Computed values

MgZn2SeTe2 (Imm2), on the lattice of CdZn2SeTe2 by DFT (r2SCAN) => mean nearest-neighbor separation 2.564 Å, ⟨dNN⟩ (Mg site, 4-fold coordination) 2.711 Å
Ru5CoTa2 (#139), under 3 GPa by hybrid DFT (HSE06) => mean atomic volume 14 Å³ per atom
PbSnCaTe3 (#44) by DFT (r2SCAN) (remark: without LO-TO splitting) => highest optical phonon frequency at Γ 164 cm-1
La2Ir2Ni (Immm) by DFT (r2SCAN) => mean atomic volume 21 Å³ per atom
ZrPbO3 (#148), in the unit cell of CaZrO3 by DFT-PBEsol => calculated Eg 2.6 eV
Zn3Pb3Se5Te (#156) by AM05 (remark: doubtful: it includes the strain energy of another functional's geometry) => formation energy -0.4 eV per atom
BiNa2K (#225), in the unit cell of KNa2Sb by DFT-PBEsol => K0 23 GPa
NaBiS2 (R-3m) by hybrid DFT (HSE06) => calculated Eg (direct) 2.290 eV; vs experiment: NaBiS2 (alloy, Fm-3m): band gap = 1.4 eV (nanostructure, optical absorption)
Zn2SiO4 (I-42m), +0.5% uniaxial strain along [001] by mBEEF => calculated Eg (direct) 4.015 eV; vs experiment: unstrained Zn2SiO4 (willemite, R-3): band gap = 5.4 eV
Al4AsP3 (#156) by HSE06@PBE => calculated Eg (direct) 2.803 eV
ScSbS2F2 (Pmn21) by HSE06+D3(BJ) => S-wave velocity of the polycrystalline material 1.914 km s⁻¹, Debye temperature derived from elastic moduli 234.9 K
GaAl2B2P5 (#8), +4.5% [010] uniaxial strain by PET-OMAD-S (machine-learned potential) => mean atomic volume 17 Å³ per atom
NaAlSe2 (I-42d) by PET-OMAD-S (machine-learned potential) => K0 29 GPa
sudovikovite (PtSe2), +0.5% [11-20] uniaxial strain by HSE12s+SOC => density of states within about 0.2 eV of the Fermi energy 0.082 states/eV per atom
MgZn2Sc2O6 (R3m) by SevenNet-l3i5 (machine-learned potential) => K0 138 GPa
Al2GeO (#122) by PET-OMAD-S (machine-learned potential) (remark: doubtful: the cell is unstable against strain in DFT) => c11 -105.6 GPa, c12 297.1 GPa, c13 78.87 GPa, c33 151.5 GPa, c44 16.48 GPa
Hg4SSe2Te (#65) by SevenNet-l3i5 (machine-learned potential) => GH 14.09 GPa, Hill-averaged Young's modulus 39.08 GPa, νH 0.387, speed of sound (longitudinal, polycrystalline) 2.855 km s⁻¹, S-wave velocity of the polycrystalline material 1.228 km s⁻¹, Debye temperature derived from elastic moduli 141.5 K
cuprite (Cu2O), -1.5% [110] uniaxial strain by PET-OMat-S (machine-learned potential) => energy relative to the unstrained structure -0.701 meV/atom, uniaxial stress (tension positive) 0.204 GPa
SnGe5 (#115) by PET-OMAD-S (machine-learned potential) => formation energy 0.0 eV per atom
Au2Pd3Zr (#65) by EAM (force field) => mean atomic volume 17 Å³ per atom
Mo4RuNb (#65) by optB88-vdW => density of states within about 0.2 eV of the Fermi energy 0.910 states/eV per atom
Ga3InAsSb3 (#156) by DFT-PBEsol => formation energy -0.1 eV per atom
TiCuAl2 (Fm-3m) by hybrid DFT (HSE06) => calculated Eg 0.0 eV
Hg2Zn2Se3Te (#156), in the unit cell of Cd2Hg2Se3Te by N12-SX => calculated Eg (direct) 0.294 eV
CaBa4Te5 (#139) by DFT-PBEsol (remark: doubtful) => average electron effective mass 0.36 mₑ
HgCd2Se3 (#9), biaxially strained by -0.75% in the (001) plane by MACE-MPA-0 (machine-learned potential) (remark: without LO-TO splitting) => highest optical phonon frequency at Γ 166 cm-1
Pt5S3Se5Te2 (#156), under 6 GPa by HSE06+D3(BJ) => density of states within about 0.4 eV of the Fermi energy 0.215 states/eV per atom
InYSi2O7 (#5) by hybrid DFT (HSE06) => max. Γ phonon freq. (computed cell) 1090 cm-1
Ga2Zn2GdSr (#164) by DFT (r2SCAN) (remark: without LO-TO splitting) => highest optical phonon frequency at Γ 203 cm-1
MgCaBa (#107) by WC (remark: doubtful: it relaxed to a cell whose proportions differ from the given one's by over 8%) => K0 21 GPa
BaSrSi (#131) by DFT (r2SCAN) => formation energy -0.4 eV per atom
CuFr5O2Po (#123), +1.5% [110] uniaxial strain by DFT-PBEsol (remark: without LO-TO splitting) => highest optical phonon frequency at Γ 599 cm-1